First-principles data

According to r²SCAN, RbAgCdTe$_2$ (No. 119) (remark: without LO-TO splitting) has a highest phonon wavenumber at q = 0 (without LO–TO splitting) of 141 cm⁻¹. According to PET-OMAD-S (machine-learned potential), γ-Mg$_2$GeO$_4$ (ε_[001] = +3.6%, uniaxial) has a V/N of 10.3 Å³ per atom. Experiment gives unstrained Mg2GeO4 (Fd-3m) a volume of 10.01 Å³/atom (diffraction). At the r²SCAN level, Lu$_2$C$_3$N$_6$ (No. 12) shows an electron effective mass m* of 0.76 m_e. According to DD-RSH-CAM, InAl$_5$Sb$_6$ (No. 21) has a calculated bandgap of 1.74 eV. According to CHGNet 0.3.0+D3(BJ) (machine-learned potential), RbKZnSn (P21/m) (+3.6% biaxial strain in the (001) plane, other dimensions held) (remark: doubtful: it relaxed to a cell whose proportions differ from the given one's by over 8%) has an elastic strain energy of 7.030 meV atom⁻¹ and an average in-plane stress (tensile positive) of 0.823 GPa. According to GGA-PBEsol, Cd$_2$Zn$_2$SeTe$_3$ (No. 156) has a calculated lowest direct bandgap of 0.164 eV. According to r²SCAN, HgTe (F-43m) (-1.5% uniaxial strain along [110]) (remark: doubtful: the differences between the cells may be largely numerical noise or rounding) has a mean κ$_{lat}$ (T = 300 K) of 1.203 W/(m K) and an isotopically pure lattice thermal conductivity κ$_{pure}$ at room temperature, averaged over x, y and z of 1.206 W/(m K). Measurements on unstrained HgTe (F-43m) find a thermal conductivity of 0.02 W/(cm K). At the GGA-PBEsol level, La$_2$PdAgGe$_2$ (No. 187) shows a basal-plane ρλ of 18.37 10⁻¹⁶ Ω m², an out-of-plane (c-axis) ρλ product of 86.70 10⁻¹⁶ Ω m², a Poisson's ratio (Hill) of 0.337, a v$_L$ (polycrystal) of 4.014 km s⁻¹, a polycrystalline transverse sound velocity of 1.990 km s⁻¹ and a Debye temperature from elastic constants of 234.3 K. At the r²SCAN level, Pt4BP (P4/mmm) shows a density of 16.01 g/cm³, a nearest-neighbor distance averaged over all atoms of 2.373 Å, a lattice constant a of 3.837 Å, a length of lattice vector c of 5.791 Å and a mean Pt-site bond distance (CN = 10) of 2.626 Å. At the r²SCAN level, In2Ga3P3O3 (Pmm2) shows a formation enthalpy of -0.95 eV atom⁻¹. According to HSE06, MgCdSSe (No. 160) (ε$_{biax}$ = -2.25% in the (0001) plane, all other strains zero) has a calculated bandgap of 2.37 eV. At the MACE-MPA-0 (machine-learned potential) level, InVSe$_2$ (No. 187) ([0001], [1$\bar{1}$00] shear strain component = +0.75%) shows an elastic strain energy of 0.032 meV atom⁻¹ and a τ$_{shear}$ of 0.058 GPa. According to HSE06+D3, CaN$_2$Cl$_2$ (No. 12) ((001)-plane biaxial strain: +2.4%) has a lattice constant a of 7.277 Å, a b of 4.200 Å, a density of 1.698 g/cm³, a nearest-neighbor distance averaged over all atoms of 2.104 Å and a relative change in the (001) interplanar spacing of -1.967 %. According to HSE06, BaLaAg$_2$Zn$_2$ (No. 164) has a calculated bandgap of 0.00 eV. According to GFN1-xTB (tight binding), ordered GaP$_{0.25}$As$_{0.75}$ (No. 115) has a V/N of 23.6 Å³ per atom. According to r²SCAN, rhombohedral PbZrO3 (R3m) has a lowest Γ-point phonon frequency excluding acoustic modes (imaginary reported as negative) of 90.00 cm⁻¹, a mean electronic dielectric constant ε$_∞$ of 5.390, a n$_∞$ (orientational average) of 2.322 and a linear birefringence (e-ray index minus o-ray index) of -0.054. In experiments on PbZrO3 (Pbam), the electronic permittivity is 4.8 and the refractive index is 2.18 (at 589 nm, middle principal value).